{"formula": "NdBN2", "sg": "R-3c", "xc": "HSE", "bulk modulus calculated with the HSE06 hybrid functional [GPa]": 158, "HSE06 shear modulus G [GPa]": 73, "HSE06 Young's modulus [GPa]": 191}
{"formula": "tetragonal SrAl2ThO6", "sg": "I4/mmm, no. 139", "xc": "HSE", "bulk modulus calculated with the HSE06 hybrid functional [GPa]": 194, "HSE06 shear modulus G [GPa]": 131, "HSE06 Young's modulus [GPa]": 322}
{"formula": "monoclinic Be2Ga2Al4O11", "sg": "C2/c, no. 15", "xc": "HSE", "bulk modulus calculated with the HSE06 hybrid functional [GPa]": 196, "HSE06 shear modulus G [GPa]": 123, "HSE06 Young's modulus [GPa]": 305}
{"formula": "trigonal CaMgAlPN4", "sg": "P3_1, no. 144", "xc": "HSE", "bulk modulus calculated with the HSE06 hybrid functional [GPa]": 161, "HSE06 shear modulus G [GPa]": 106, "HSE06 Young's modulus [GPa]": 261}
{"formula": "monoclinic PbSnSe2", "sg": "Cm, no. 8", "xc": "HSE06+D3", "bulk modulus calculated with the HSE06 hybrid functional [GPa]": 41, "HSE06 shear modulus G [GPa]": 23, "HSE06 Young's modulus [GPa]": 59}
{"formula": "triclinic Mg5Ta4O15", "sg": "P1, no. 1", "xc": "HSE", "bulk modulus calculated with the HSE06 hybrid functional [GPa]": 173, "HSE06 shear modulus G [GPa]": 94, "HSE06 Young's modulus [GPa]": 239}
{"formula": "Ti5Fe2Ru8Sn2Si3", "sg": "C2/m", "xc": "HSE", "bulk modulus calculated with the HSE06 hybrid functional [GPa]": 253, "HSE06 shear modulus G [GPa]": 157, "HSE06 Young's modulus [GPa]": 390}
{"formula": "hexagonal AlTaN2", "sg": "P6_3/mmc, no. 194", "xc": "HSE", "bulk modulus calculated with the HSE06 hybrid functional [GPa]": 329, "HSE06 shear modulus G [GPa]": 259, "HSE06 Young's modulus [GPa]": 616}
{"formula": "monoclinic Li2Ta5Os3Ir3Al2Sn3", "sg": "C2, no. 5", "xc": "HSE", "bulk modulus calculated with the HSE06 hybrid functional [GPa]": 211, "HSE06 shear modulus G [GPa]": 109, "HSE06 Young's modulus [GPa]": 279}
{"formula": "BeCoAlO4", "sg": "P4122", "xc": "HSE", "bulk modulus calculated with the HSE06 hybrid functional [GPa]": 240, "HSE06 shear modulus G [GPa]": 162, "HSE06 Young's modulus [GPa]": 398}
{"formula": "fluor-topaz (Al2SiO4F2)", "expt.": "bulk modulus = 170.1 GPa (topaz, single crystal, 293 K, Reuss value from single-crystal elastic constants), Young's modulus = 300 GPa (topaz)", "xc": "HSE", "bulk modulus calculated with the HSE06 hybrid functional [GPa]": 163, "HSE06 shear modulus G [GPa]": 114, "HSE06 Young's modulus [GPa]": 278}
{"formula": "BeNiAl4O8", "sg": "P63mc", "xc": "HSE", "bulk modulus calculated with the HSE06 hybrid functional [GPa]": 221, "HSE06 shear modulus G [GPa]": 132, "HSE06 Young's modulus [GPa]": 331}
{"formula": "rhombohedral bismuth telluride", "expt.": "bulk modulus = 32.5 GPa (alpha, rhombohedral tetradymite), shear modulus = 18 GPa (polycrystal, 300 K, resonant ultrasound), Young's modulus = 32.4 GPa (single crystal, bulk, nanoindentation)", "xc": "HSE06+D3", "bulk modulus calculated with the HSE06 hybrid functional [GPa]": 42, "HSE06 shear modulus G [GPa]": 26, "HSE06 Young's modulus [GPa]": 65}
{"formula": "rhombohedral Sc2Hf3Ir3Cu2Sn2Sb3", "sg": "R3m, no. 160", "xc": "HSE", "bulk modulus calculated with the HSE06 hybrid functional [GPa]": 134, "HSE06 shear modulus G [GPa]": 74, "HSE06 Young's modulus [GPa]": 188}
{"formula": "hexagonal MgWN2", "sg": "P6_3/mmc, no. 194", "xc": "HSE", "bulk modulus calculated with the HSE06 hybrid functional [GPa]": 288, "HSE06 shear modulus G [GPa]": 220, "HSE06 Young's modulus [GPa]": 527}
{"formula": "monoclinic tungsten dioxide", "sg": "P2_1/c, no. 14", "xc": "HSE", "bulk modulus calculated with the HSE06 hybrid functional [GPa]": 308, "HSE06 shear modulus G [GPa]": 151, "HSE06 Young's modulus [GPa]": 390}